## Ag₂₄Sb₇PS₃₂ (100) surface (space group No. 8)
r2SCAN results
surface energy: 0.18 J/m2

## CaBiMgTaO₆ (space group No. 7)
the study of doping limits (r2SCAN, against HSE06's band edges) results
E_pin(p-type) − E_VBM: 1.21 eV
n-type dopability limit below the conduction-band minimum (CBM): 2.48 eV

## gadolinium bismuth oxide GdBiO₃ (space group No. 148)
HSE06 results
calculated band gap Eg: 3.89 eV
expt.: GdBiO3 (fluorite-type cubic, Fm-3m): band gap 2.25 eV (powder, UV-Vis diffuse reflectance)

## Hf2Ti3C4 (space group C2/m)
r2SCAN results
average volume per atom: 12.4 A^3/atom

## Cu2TiSe3 (space group C2/m)
r2SCANh results
net magnetization: 0.00 μB per atom

## silver chromium oxide AgCr₃O₈ (space group No. 12)
r2SCAN results
maximum atomic magnetic moment μ_max: 2.25 μB
magnetization: 0.00 T
magnetic energy difference ΔE = E_other − EFM (lowest-energy other order): -9 meV per magnetic atom

## hafnium titanium nitride HfTi₂N₂ (space group No. 166), (011̄5)-oriented surface, slab: large
RPBE results
RPBE adsorption energy of H: -1.14 eV
OH adsorption energy (RPBE): -2.056 eV
difference in adsorption energy (H minus OH) calculated with the RPBE functional: 0.92 eV

## Mg3ZnSe4 (space group P-43m)
G₀W₀@r2SCAN results
calculated G0W0 band gap: 4.04 eV